DFT results

tetragonal Fe3CoMnNi (P4mm, tetragonal)
functional: MACE-MPA-0 (machine-learned potential)
lowest q = 0 optical phonon frequency ν_opt (minus sign if imaginary): 94.34 1/cm

monoclinic HfSSe (C2/m, monoclinic), shear strain of +2.25% between the [010] and [001] directions
functional: optB88-vdW
lowest q = 0 optical phonon frequency ν_opt (minus sign if imaginary): 51.21 1/cm

Heusler NbRu2Al
functional: r2SCAN meta-GGA
lowest q = 0 optical phonon frequency ν_opt (minus sign if imaginary): 206.5 1/cm

tetragonal CsRbCl2 (P4/mmm, tetragonal)
functional: PBE+D3(BJ)
lowest q = 0 optical phonon frequency ν_opt (minus sign if imaginary): 33.44 1/cm

tetragonal Pb5SSeTe3 (I4mm, tetragonal)
functional: DFT-LDA
lowest q = 0 optical phonon frequency ν_opt (minus sign if imaginary): -72.95 1/cm

WMoSe4, sheet, both in-plane lattice constants changed by +1%
functional: GGA-PBE
lowest q = 0 optical phonon frequency ν_opt (minus sign if imaginary): 97.99 1/cm

tetragonal KBa4P3O (I4/mcm, tetragonal)
functional: SevenNet-0 (machine-learned potential)
lowest q = 0 optical phonon frequency ν_opt (minus sign if imaginary): 42.76 1/cm

LiI (P63mc), -1.5% biaxial strain in the (0001) plane
functional: GGA-PBEsol
lowest q = 0 optical phonon frequency ν_opt (minus sign if imaginary): 27.19 1/cm
mean electronic dielectric constant ε_∞: 3.315
orientationally averaged refractive index in the long-wavelength limit: 1.821
Δn (n_e − n_o): 0.005
experiment: unstrained LiI (Fm-3m): electronic permittivity = 3.8 (tabulated); unstrained LiI (NaCl type, Fm-3m): refractive index = 1.955 (at 589 nm, 291 K)

rhombohedral Ti3V2CN4 (R3m, rhombohedral)
functional: PET-MAD-S 1.6 (machine-learned potential)
lowest q = 0 optical phonon frequency ν_opt (minus sign if imaginary): 129.7 1/cm

Li5NaCl6 (C2/m)
functional: PET-MAD-S 1.6 (machine-learned potential)
lowest q = 0 optical phonon frequency ν_opt (minus sign if imaginary): 84.48 1/cm

orthorhombic InGaPSb (Pmm2, orthorhombic)
functional: GGA-PBE
lowest q = 0 optical phonon frequency ν_opt (minus sign if imaginary): 56.47 1/cm

trigonal Ti2MoN3 (P-3m1, trigonal)
functional: SevenNet-0 (machine-learned potential)
lowest q = 0 optical phonon frequency ν_opt (minus sign if imaginary): 96.91 1/cm

tetragonal Li2SrGa2 (I4/mmm, tetragonal), (001) in-plane biaxial strain of +1%
functional: GGA-PBEsol
lowest q = 0 optical phonon frequency ν_opt (minus sign if imaginary): 71.76 1/cm

monoclinic Al4PAs2Sb (Pm, monoclinic), (010) in-plane biaxial strain of -1.5%
functional: GFN1-xTB (tight binding)
lowest q = 0 optical phonon frequency ν_opt (minus sign if imaginary): -35.09 1/cm

tetragonal ScAlN2 (P4/mmm, tetragonal)
functional: GGA-PBE
lowest q = 0 optical phonon frequency ν_opt (minus sign if imaginary): 142.0 1/cm

trigonal CsSbP2O8 (P-3, trigonal), uniaxial [0001] strain of +0.8%
functional: GGA-PBEsol
lowest q = 0 optical phonon frequency ν_opt (minus sign if imaginary): 51.34 1/cm
mean electronic dielectric constant ε_∞: 2.814
orientationally averaged refractive index in the long-wavelength limit: 1.677
Δn (n_e − n_o): 0.003